Computed values

## MnAg2 (P4/nmm), at the lattice parameters of TiAg2
PBEsol results
electronic density of states near the Fermi level (within about 0.2 eV): 0.445 states/eV per atom
spin polarisation near the Fermi level: -1.43 %
largest local spin magnetic moment μ_spin: 3.397 Bohr magnetons

## 1T-TaSe2, +1.6% axial strain in the [11-20] direction
rev-vdW-DF2 results
electronic density of states near the Fermi level (within about 0.2 eV): 0.536 states/eV per atom
mean Fermi speed: 5.119 10⁵ m/s
E(ε) − E(0): 2.089 meV/atom
uniaxial tensile stress (negative in compression): 1.949 GPa

## BaIrGe (P4/nmm), ε_biax = +3% in the (001) plane
HLE17 results
electronic density of states near the Fermi level (within about 0.2 eV): 0.631 states/eV per atom

## RuSe2 (P42/mnm)
PBEsol results
formation energy per atom: -0.2 eV/atom
experiment: RuSe2 (Pa-3): formation enthalpy -160 kJ/mol, or -0.56 eV per atom (at 298 K, from decomposition pressures)

## ordered Na0.5Li0.5Br (P4/mmm)
LDA results
ΔE_mix vs. Fm-3m NaBr and Fm-3m LiBr: 32.01 meV/atom

## CsK2P (Fm-3m)
PBEsol results
formation energy per atom: -0.2 eV/atom

## CsScTe2 (R-3m)
PBEsol results
remark: without LO-TO splitting
highest Γ-point phonon frequency: 233 1/cm

## BiTeF (P3m1), uniaxial ε_[11-20] = +1.6%, ε_⊥ = 0
r2SCAN0 results
remark: doubtful: a control may not isolate what it is meant to, or may not be quite as described
calculated E_g^dir: 2.448 eV

## AuCuCoSn (P3m1)
HSEsol results
incompressibility: 115 GPa

## Ir3Mg (Cmmm)
PET-MAD-S 1.6 (machine-learned potential) results
lowest optical phonon frequency at Γ (imaginary shown as negative): 32.96 1/cm

## YAlO3 (R-3)
PBEsol results
orientationally averaged effective hole mass (harmonic average): 1.659 m0
polycrystalline shear modulus in the Voigt-Reuss-Hill approximation: 69.71 GPa
E_VRH: 185.0 GPa
C11: 302.9 GPa
C12: 158.6 GPa

## BaLaCl5 (C2/c)
evGW@r2SCAN results
calculated bandgap: 7.7 eV

## α-ZnP2, -0.75% axial strain in the [001] direction
r2SCAN results
mean atomic volume: 20 Å³/atom
experiment: unstrained ZnP2 (P43212): volume 19.82 Å³/atom (diffraction)

## MgZn2O3 (I4/mmm), pressure: 6 GPa
PBEsol results
remark: without LO-TO splitting
highest Γ-point phonon frequency: 533 1/cm

## Ba5In (P4/mmm)
HSE06 results
formation energy per atom: -0.1 eV/atom

## SrLa2Te2F4 (I4/mmm)
PBEsol results
remark: without LO-TO splitting
highest Γ-point phonon frequency: 356 1/cm